Simulation summary

Formula & Space group & measured & Method & Volume [Å³ per atom] \\
\hline
Sr2CaMg3Sn4 & P-4m2 & - & DFT (r2SCAN) & 29.6 \\
La$_{2}$RuAu & P2/m & - & DFT (r2SCAN) & 24.9 \\
CsB$_{7}$O$_{10}$(OH)$_{2}$ & C2/c & volume = 11.70 Å³/atom (296 K, diffraction) & DFT (r2SCAN) & 11.8 \\
Pt$_{7}$InSn$_{2}$Bi$_{2}$ & I4/mmm & - & DFT (r2SCAN) & 21.2 \\
Ag$_{3}$CoF$_{6}$ & Immm & - & r²SCAN+U & 14.0 \\
ZrPtCuIn & F$\bar{4}$3m & - & DFT (r2SCAN) & 17.2 \\
Sc2MgAu2 & P4/mbm & - & DFT (r2SCAN) & 20.4 \\
CsAgB$_{2}$Cl$_{8}$ & P$\bar{3}$ & - & r²SCAN+rVV10 & 23.8 \\
CaLaRh$_{4}$ & F$\bar{4}$3m & - & DFT (r2SCAN) & 18.2 \\
Hf$_{4}$As$_{3}$P & P$\bar{3}$m1 & - & DFT (r2SCAN) & 19.2 \\
TlCdBr2Cl & P4/mmm & - & r²SCAN+rVV10 & 30.2 \\
SrFeF$_{5}$ & P2$_{1}$/c & volume = 13.46 Å³/atom (diffraction) & r²SCAN+U & 13.4 \\
ScPO$_{4}$ & Cmcm & ScPO4 (I41/amd): volume = 10.43 Å³/atom (diffraction) & DFT (r2SCAN) & 11.8 \\
Cu$_{6}$Au$_{3}$Zn & P2$_{1}$/m & - & DFT (r2SCAN) & 13.6 \\
KMn(HCO$_{2}$)$_{3}$ & C2/c & - & r²SCAN+U & 12.3 \\
CaLa$_{2}$Al & P4/mmm & - & DFT (r2SCAN) & 35.1 \\